First-principles data

When the (2 1 1) surface of Tm4Rh7Ge6 (Im-3m, #229) is calculated with r2SCAN meta-GGA, the vacuum work function is 3.95 eV. When the (0 0 1) surface of Pt4CuAl (P2/m, #10) is calculated with r2SCAN meta-GGA, the vacuum work function is 5.09 eV. We ran r2SCAN meta-GGA on the (1 1 0) surface of PaTaC2 (Pnma, #62) and found that its vacuum work function is 3.37 eV. When the (1 0 2) surface of Pt7Al (P4/mbm, #127) is calculated with r2SCAN meta-GGA, the vacuum work function is 5.49 eV. When the (11-26) surface of Pr3Si2 (R-3, #148) is calculated with DFT (PBEsol), the vacuum work function is 2.99 eV. We ran r2SCAN meta-GGA on the (01-13) surface of Hf2C (P-3m1, #164) and found that its vacuum work function is 3.71 eV. We ran DFT (PBEsol) on the (11-20) surface of TaNi2Be (P63/mmc, #194) (spin-unpolarized) and found that its vacuum work function is 4.85 eV. When the (100) surface of NiPd4Al (Cmmm) is calculated with r2SCAN meta-GGA, the vacuum work function is 4.82 eV. When the (1 1 0) surface of Pd5Pb3 (C2/c, #15) is calculated with r2SCAN meta-GGA, the vacuum work function is 4.24 eV. When the (110) surface of Hf2IrZn (Fm-3m) is calculated with r2SCAN meta-GGA, the vacuum work function is 4.12 eV. We ran r2SCAN meta-GGA on the (2 1 1) surface of bcc V and found that its vacuum work function is 3.95 eV. In experiments on V (Im-3m), the work function is 4.3 eV. We ran r2SCAN meta-GGA on the (0001) surface of NaZr6C2 (P-3m1) and found that its vacuum work function is 3.12 eV. When the (0 1 0) surface of Sr3NiCu2 (Cmcm, #63) (spin-unpolarized) is calculated with DFT (PBEsol), the vacuum work function is 2.28 eV. When the (001) surface of Ca2Ti4O7 (I4/mmm) is calculated with r2SCAN meta-GGA, the vacuum work function is 2.52 eV. When the (301) surface of Zr5Pt2In4 (Pnnm) is calculated with r2SCAN meta-GGA, the vacuum work function is 4.10 eV. We ran r2SCAN meta-GGA on the (0001) surface of Zn8Sc6Ti6N9 (P-3, #147) and found that its vacuum work function is 4.49 eV. When the (001) surface of Zr2Te (P4/nmm) is calculated with r²SCAN+rVV10, the vacuum work function is 4.06 eV. We ran r2SCAN meta-GGA on the (1 1 0) surface of Sm3Ni3Sb4 (I-43d, #220) (spin-unpolarized) and found that its vacuum work function is 4.07 eV. We ran r2SCAN meta-GGA on the (10-1) surface of ZrNbGaGe3 (C2) and found that its vacuum work function is 4.11 eV. We ran r2SCAN meta-GGA on the (2 1 0) surface of NbNiSi (Pnma, #62) (spin-unpolarized) and found that its vacuum work function is 4.60 eV. We ran r2SCAN meta-GGA on the (0 0 1) surface of Pd3PbSn5 (P4/nmm, #129) and found that its vacuum work function is 4.07 eV. We ran r2SCAN meta-GGA on the (20-1) surface of HfTa3N6 (P21/m) and found that its vacuum work function is 4.00 eV. We ran r2SCAN meta-GGA on the (1 0 1) surface of Co2B (I4/mcm, #140) and found that its vacuum work function is 4.41 eV. We ran r2SCAN meta-GGA on the (111) surface of ZrIr (Pmma) and found that its vacuum work function is 3.96 eV.